First-principles data

Y2BiO2 [I4/mmm], neutral C interstitial, biaxially strained by -0.75% in the (001) plane (ordered-cell indices), supercell of 25 atoms, chemical potentials of the pure elements / r²SCAN+SOC (remark: doubtful: it includes the strain energy of another functional's geometry) / defect formation energy 3.74 eV
ordered BeTe0.75Se0.25 [P-43m], Te-site Bi, 1 of 12 replaced / r²SCAN / unit-cell parameter a 5.549 angstrom / ⟨d⟩ from the doped site to its 4 NNs 2.486 angstrom / ΔV_atom/V_atom 0.321 %
PdNiSi2 [Pmc21], (010)-oriented surface, 5.9 Å thick film / MACE-MPA-0 (machine-learned potential) / surface energy 1.70 J/m²
HfZr2SnO8 [I-4] / PW91 / orientationally averaged effective hole mass (harmonic average) 1.545 m₀
ordered PbS0.5Se0.5 [R-3m], (11-20)-oriented surface, 4.3 Å thick film / LAK (remark: doubtful: it includes the strain energy of another functional's geometry) / surface energy 0.21 J/m²
ZnSiCS [R3m], two-dimensional crystal, layer number N = 1 / PBE+D3(BJ) / ΔHf 0.34 eV atom⁻¹
ordered Bi2Se2.5Te0.5 [C2/m], two-dimensional crystal, 2L / PBE+D3(BJ) / energy of cleavage 0.41 J/m²
rock salt cadmium(II) sulfide [Fm-3m], neutral Cd self-interstitial, periodic cell with 32 atoms / r²SCAN+D3(BJ) / calculated largest energy gap near the Fermi level 0.745 eV / calculated gap between the highest occupied and lowest unoccupied levels 0.000 eV [experiment: undoped CdS (phase not stated): band gap = 2.5 eV (macroscopic crystal)]
Cu2Sb (dicopper antimonide), slab model of the (100) surface, approximately 8 Å thick / PBE / D(E) averaged from about 0.2 eV below to about 0.2 eV above EF 0.385 states/eV per atom
SnSb2Te4 [R-3m], sheet, 2 layers / optB88-vdW / electron affinity 4.58 eV
B1 manganese monoxide, (001)-oriented surface, 6.5 Å thick film / PBEsol (remark: not the ground state) / calculated electronic band gap 0.00 eV [experiment: bulk MnO (Fm-3m): band gap = 4.1 eV (powder, O K-edge x-ray emission and absorption)]
Sn4Hf3GeN8 [Pm] / PET-OMat-S (machine-learned potential) / ΔHf -0.58 eV atom⁻¹
rock salt yttrium antimonide, Sb-site As, 1 of 16 replaced / PBEsol / unit-cell parameter a 6.098 angstrom / ⟨d⟩ from the doped site to its 6 NNs 2.957 angstrom / ΔV_atom/V_atom -1.073 %
K2NaN9 [C2/m] / PBEsol / calculated density 1.743 g/cm³ / average distance from each atom to its closest neighbor 1.567 angstrom / unit-cell parameter a 6.901 angstrom / unit-cell parameter b 11.96 angstrom / c 5.736 angstrom / β (conventional cell) 113.9 deg
NbWMo2 [Cmm2], (010)-oriented surface, 9.1 Å thick film / PBE / average distance from each atom to its closest neighbor 2.704 angstrom / film thickness t from the outermost nuclear positions 6.859 angstrom / closest atom–atom distance 2.657 angstrom
B2 YAu [Pm-3m], neutral Y-site vacancy, periodic cell with 32 atoms / PBEsol / mean outward NN displacement Δr around the defect 0.184 angstrom / maximum displacement of a host atom from its unrelaxed position 0.202 angstrom
GaAlNAs [P3m1], (11-20)-oriented surface, 5.4 Å thick film / PBE+D3(BJ) / electron affinity 4.63 eV
ordered In0.5Ga0.5N [Pmn21] / PET-OMat-S (machine-learned potential) / bulk modulus 138 GPa
ordered AlP0.5As0.5 [R3m], (11-20)-oriented surface, 3.9 Å thick film / PBEsol / surface energy 0.72 J/m²
ordered GaP0.5Sb0.25As0.25 [I-4] / LDA / atomic volume 22.3 Å^3/atom
Cd5SSe2Te2 [R3m], (11-20) surface, 6.7 Å film / PW91 (remark: doubtful: it includes the strain energy of another functional's geometry) / surface energy 0.28 J/m²
ordered In0.5Ga0.5Se0.5Te0.5 [P3m1], two-dimensional crystal, layer number N = 1 / PBEsol+D3(BJ) (remark: doubtful) / electron affinity 4.76 eV
TaVTeSe7 [P1] / PBEsol / magnetization M 0.04 Bohr magnetons per atom
Hf2TiS6, sheet / HSE06 / IP 6.66 eV